{"compound": "tetragonal titanium chromium silicide (Ti₄CrSi₃)", "space_group": "No. 140", "method": "r2SCAN meta-GGA", "volume [Å³/atom]": 14.5}
{"compound": "orthorhombic palladium fluoride (Pd₂F₅)", "space_group": "No. 20", "method": "r2SCAN meta-GGA", "volume [Å³/atom]": 13.1}
{"compound": "tetragonal cesium strontium chloride (CsSr₂Cl₅)", "space_group": "No. 140", "method": "r2SCAN+rVV10", "volume [Å³/atom]": 29.6}
{"compound": "triclinic LaI₂Br", "space_group": "No. 2", "system": "no spin", "method": "r2SCAN+rVV10", "volume [Å³/atom]": 36.5}
{"compound": "cubic ZrFeNi₄ intermetallic", "space_group": "No. 216", "method": "r2SCAN meta-GGA", "volume [Å³/atom]": 12.5}
{"compound": "cubic holmium arsenide (HoAs)", "space_group": "No. 225", "method": "DFT (PBE)", "volume [Å³/atom]": 24.2, "experiment": "volume = 24.02 Å³/atom (diffraction)"}
{"compound": "tetragonal CePd₂Sn₂ intermetallic", "space_group": "No. 129", "method": "r2SCAN meta-GGA", "volume [Å³/atom]": 22.5}
{"compound": "tetragonal VCoGa₈ intermetallic", "space_group": "No. 129", "method": "r2SCAN meta-GGA", "volume [Å³/atom]": 17.5}
{"compound": "tetragonal Ru₂SmSiP", "space_group": "No. 107", "method": "DFT (PBE)", "volume [Å³/atom]": 16.6}
{"compound": "tetragonal cobalt fluoride (CoF₄)", "space_group": "No. 87", "method": "r2SCAN+U", "volume [Å³/atom]": 12.6}
{"compound": "trigonal francium sodium lanthanum chloride (Fr₂NaLaCl₆)", "space_group": "No. 164", "method": "r2SCAN0", "volume [Å³/atom]": 34.9}
{"compound": "cubic lutetium mercury fluoride (LuHg₂F₇)", "space_group": "No. 227", "method": "r2SCAN meta-GGA", "volume [Å³/atom]": 13.7}
{"compound": "tetragonal gold rhenium bromide (Au₂ReBr₆)", "space_group": "No. 87", "method": "r2SCAN+rVV10", "volume [Å³/atom]": 30.2}
{"compound": "rhombohedral lutetium iridium telluride (LuIr₃Te₆)", "space_group": "No. 148", "method": "r2SCAN+D4", "volume [Å³/atom]": 25.8}
{"compound": "orthorhombic Ho₅Tl₃ intermetallic", "space_group": "No. 65", "method": "r2SCAN meta-GGA", "volume [Å³/atom]": 28.0}
{"compound": "CrRuCl6", "space_group": "P-62m", "method": "r2SCAN+U", "volume [Å³/atom]": 25.2}